{"compound": "FePtNi6", "space_group": "Fm-3m", "method": "EAM (force field)", "shear modulus (Hill average) [GPa]": 73.18, "Young's modulus (Hill average) [GPa]": 195.1, "elastic constant C11 [GPa]": 242.0, "elastic constant C12 [GPa]": 171.1, "elastic constant C44 [GPa]": 118.3, "Poisson's ratio (Hill average)": 0.333}
{"compound": "TiTaCr2C2", "space_group": "P4mm", "method": "DFT (r2SCAN)", "density of states within about 0.2 eV of the Fermi level [states/eV per atom]": 0.383}
{"compound": "Ge8Si7C", "space_group": "Cm", "system": "at p = 4 GPa", "method": "MS2", "calculated band gap [eV]": 0.00}
{"compound": "TaMo3N4", "space_group": "R-3m", "method": "DFT (LDA)", "density of states within about 0.2 eV of the Fermi level [states/eV per atom]": 0.607}
{"compound": "theta-TaN", "space_group": "P-6m2", "method": "DFT-PBEsol", "remark": "without LO-TO splitting", "highest zone-center phonon frequency [cm-1]": 554}
{"compound": "gahnite (zinc aluminate)", "system": "biaxially strained by +2.4% in the (001) plane", "method": "DFT (r2SCAN)", "remark": "doubtful", "hole mass (harmonic mean over directions) [m_e]": 1.197}
{"compound": "AgMo3", "space_group": "P4/mmm", "method": "DFT-PBE", "remark": "doubtful: it includes the strain energy of another functional's geometry", "formation energy [eV/atom]": 0.43}
{"compound": "α-hafnium nitride bromide", "system": "at p = 6 GPa", "method": "optB88-vdW", "calculated smallest direct gap [eV]": 2.296}
{"compound": "zinc-blende gallium(III) phosphide", "space_group": "F-43m", "method": "GFN1-xTB (tight binding)", "bulk modulus [GPa]": 68, "experiment": "bulk modulus = 88.7 GPa"}
{"compound": "Zr3SiO8", "space_group": "P-43m", "system": "on the lattice of Zr3TiO8", "method": "DFT-PBEsol", "remark": "without LO-TO splitting", "highest zone-center phonon frequency [cm-1]": 782}
{"compound": "monoclinic hafnium dioxide", "space_group": "P2_1/c", "system": "biaxially strained by +0.5% in the (010) plane", "method": "DFT-PBE", "calculated band gap [eV]": 4.13, "experiment": "unstrained HfO2 (monoclinic, P21/c): band gap = 5.7 eV"}
{"compound": "Mg15Eu4Cu4Al", "space_group": "Cmmm", "method": "PBE+U", "formation energy [eV/atom]": -0.06}